DFT results

Within revPBE, CoPd3GeSi3 (Pm) is found to have an average DOS within approximately ±0.2 eV of the Fermi level of 0.298 states/eV per atom.
hexagonal lanthanum oxide (ε_biax = +0.75% in the (0001) plane) was studied in GGA-PBEsol, where its lowest optical phonon frequency at Γ (imaginary shown as negative) equals 104.0 1/cm, its orientationally averaged electronic relative permittivity εr,∞ equals 4.880, its directionally averaged long-wavelength refractive index equals 2.209 and its double refraction (ne − no) equals -0.011. When unstrained La2O3 (P-3m1) is measured, the electronic permittivity is 4 (refractive index squared) and the refractive index is 2.
Zn2MgO3 (Cm) (ε_biax = +1.2% in the (100) plane) was studied in r²SCAN, where its hole conductivity effective mass (directional harmonic mean) equals 0.851 m0, its E(ε) − E(0) equals 2.000 meV/atom and its mean in-plane stress (negative in compression) equals 2.318 GPa.
Pb3C2Ge (Imm2) was studied in GGA-PBEsol, where its volumetric mass density equals 8.995 g/cm^3, its mean distance to the closest neighbouring atom equals 2.369 Å, its a-axis lattice constant equals 3.860 Å, its b-axis length equals 11.96 Å, its c equals 5.747 Å and its average Pb-site bond length (first coordination sphere) equals 2.321 Å.
BC8 germanium was studied in LAK (remark: doubtful: it includes the strain energy of another functional's geometry), where its energy relative to the diamond cubic phase equals 221.0 meV/atom.
Within GGA-PBEsol, Bi4Pb7Se13 (C2/m) (-1% strain applied along the [100] axis) is found to have an average volume per atom of 28 Å³ per atom. Experiment gives unstrained Bi4Pb7Se13 (C2/m) a volume of 28.43 Å³/atom (100 K, diffraction).
Ga7CCl12 (R-3) (at 8 GPa) was studied in DFT-LDA, where its average DOS within approximately ±0.4 eV of the Fermi level equals 0.172 states/eV per atom.
Within GGA-PBEsol, a two-dimensional crystal of SnS (tin monosulfide) (keeping the SnSe lattice) is found to have a conduction band minimum below the vacuum level of 3.5 eV.
Ba2InNbO6 (barium indium niobate) (P4/mmm) (+3% biaxial (001) strain at constant perpendicular cell length) was studied in GGA-PBEsol, where its E(ε) − E(0) equals 27.92 meV/atom and its mean in-plane stress (negative in compression) equals 9.652 GPa.
ordered CoGe0.25Si0.75 (R3) (ε_biax = -0.75% in the (0001) plane) was studied in r²SCAN, where its strain along the (0001) plane normal equals 0.593 %.
stumpflite (PtSb) (+2% biaxial (0001) strain at constant perpendicular cell length) was studied in GGA-PBE, where its average DOS within approximately ±0.2 eV of the Fermi level equals 0.491 states/eV per atom, its Fermi velocity averaged over the Fermi surface equals 7.624 10⁵ m/s, its E(ε) − E(0) equals 13.11 meV/atom and its mean in-plane stress (negative in compression) equals 4.690 GPa.
Within DFT-LDA, Cs2PbSnI6 (P4/m) is found to have a c13 of 11.96 GPa, a c33 of 51.45 GPa and a c44 of 4.57 GPa.
Within Stillinger-Weber (force field), HgCd2Te3 (I-4m2) is found to have a c44 of 21.31 GPa, a Hill-averaged Poisson ratio of 0.315, a longitudinal sound speed in the polycrystalline material of 3.174 km/s, an isotropic aggregate VS of 1.650 km/s and a Debye temperature derived from elastic moduli of 169.9 K.
Within DFT-LDA, Cs3Bi (cesium bismuthide) (Fm-3m) is found to have a Hill-averaged Poisson ratio of 0.301.
A sheet of TiSnS2Se2 was studied in GGA-PBE (remark: doubtful), where its workfunction equals 6.0 eV.
Within r²SCAN, In3GaP4 (R3m) is found to have an average volume per atom of 24 Å³ per atom.